Simulation summary

At the BLYP level, the (1 0 1) surface plane of tetragonal Rb₂PdI₆ [I4/m] (19.0 Å thick film) shows a calculated smallest direct gap of 0.408 eV.

According to HSEsol, the (112̄0) surface plane of CuPt-ordered GaP₀.₅As₀.₅ [R3m] (7.8 Å thick film) has a calculated smallest direct gap of 2.321 eV. Measurements on GaP0.5As0.5 (alloy, F-43m) find a smallest direct gap of 2.04 eV (polycrystal, 1e+17 carriers per cm³, 300 K, electroreflectance).

According to HSE12s+SOC, monoclinic HfPt₃Se₈ [C2/m] has a calculated smallest direct gap of 0.996 eV.

According to HSE, the (100) surface of Pb2SeTe [Pmmn] (4.4 Å film) has a calculated smallest direct gap of 1.742 eV. Experiment gives bulk PbSe0.5Te0.5 (alloy, Fm-3m) a band gap of 0.3 eV (300 K, optical gap).

According to HSE, the (112̄0) surface plane of trigonal CsMoTeO₆ [P312] (10.7 Å thick film) has a calculated smallest direct gap of 3.821 eV.

At the HISS level, the (0 1 0) surface plane of monoclinic RbCaBrI₂ [P2₁/m] (4.6 Å thick film) shows a calculated smallest direct gap of 5.451 eV.

At the GGA-PBEsol level, a (110)-oriented film of Pb₃S₂I₂ (ca. 12 Å thick, in the ordered crystal's own setting, outermost Pb sites occupied by Sr) shows a calculated smallest direct gap of 1.734 eV.

According to HSE, the (112̄0) surface plane of rhombohedral ordered Cd₀.₂Zn₀.₈S₀.₄Se₀.₆ [R3m] (6.0 Å thick film) has a calculated smallest direct gap of 2.939 eV.

At the HISS level, cubic K₂NaIrH₆ [Fm3̄m] shows a calculated smallest direct gap of 4.547 eV.

According to r2SCAN+SOC, orthorhombic Cs₂ZnSi [Cmcm] has a calculated smallest direct gap of 0.792 eV.

According to HISS+SOC, the (0 1 0) surface plane of monoclinic Cs₂SnHg₂Te₄ [C2/m] (9.4 Å thick film) has a calculated smallest direct gap of 1.406 eV.

At the EV93 level, trigonal GaAl₂N₃ [P31m] shows a calculated smallest direct gap of 3.713 eV. In experiments on GaAl2N3 (alloy, P63mc), the band gap is 4.87 eV (film, optical transmittance and reflectance).

According to HSE, YLuS3 [Cmcm] has a calculated smallest direct gap of 2.025 eV.

According to mTASK, an isolated sheet of trigonal Al₂Si₂P₃Br₃ [P31m] (1-layer-thick film) has a calculated smallest direct gap of 3.974 eV.

According to r2SCAN+D3(BJ)-ATM, the (1 1 0) surface plane of tetragonal CaSiN₂ [I4̄2d] (3.7 Å thick film) has a calculated smallest direct gap of 2.606 eV. In the lab, bulk CaSiN2 (orthorhombic, Pbca) shows an optical gap of 4.16 eV (approximate value, diffuse reflection spectrum).

At the HISS+SOC level, the (1 0 0) surface plane of orthorhombic BaMgS₂ [Pnma] (10.7 Å thick film) shows a calculated smallest direct gap of 2.815 eV.